{"compound": "RbBiS2", "space_group": "R-3m, rhombohedral", "method": "G0W0 with spin-orbit coupling", "calculated bandgap [eV]": 1.73, "observed": "band gap = 1.36 eV (300 K, thermal gap)"}
{"compound": "defect chalcopyrite HgIn2Se4", "method": "the RPA on the volume (on PBEsol's orbitals)", "volume in the random-phase approximation [A^3/atom]": 28.28, "observed": "volume = 28.00 Å³/atom (diffraction)"}
{"compound": "LaPd3Ge2", "space_group": "P6/mmm, hexagonal", "method": "r²SCAN", "total magnetic moment per atom [μB/atom]": 0.00}
{"compound": "Fe2BeB2", "space_group": "Cmmm, orthorhombic", "method": "r²SCAN", "heat of formation [eV atom⁻¹]": -0.24}